Formula; Space group; System; Method; Calculated electronic band gap [eV]; expt.
β-quartz silica; -; -; RPBE; 5.8; SiO2 (quartz, P3121): band gap = 9.0 eV (approximate)
CsCuBr3; C2221; -; PBE; 0.3; band gap = 1.8 eV (orthorhombic, face-sharing octahedral dimers, powder, 300 K, diffuse reflectance UV-Vis)
Ta3N5; Cmcm; -; RPBE; 1.2; -
Na2GeO3; Cmc21; +0.75% biaxial strain in the (001) plane; HSE06@PBE; 4.8; -
ordered Ga0.75Al0.25As; Pmm2; +2% uniaxial strain along [100]; PBE; 0.6; Ga0.75Al0.25As (alloy, F-43m): band gap = 1.81 eV (film, 300 K, direct, reflectivity)
cubic sodium thioantimonate; -; -; HSE06@PBE; 3.0; -
alpha-germanium telluride; -; -1.5% biaxial strain in the (11-20) plane; HSE06@PBE; 0.4; unstrained GeTe (distorted rock salt, R3m): band gap = 0.6 eV
La5 Lu1 O9; P3m1; -; PBE; 3.7; -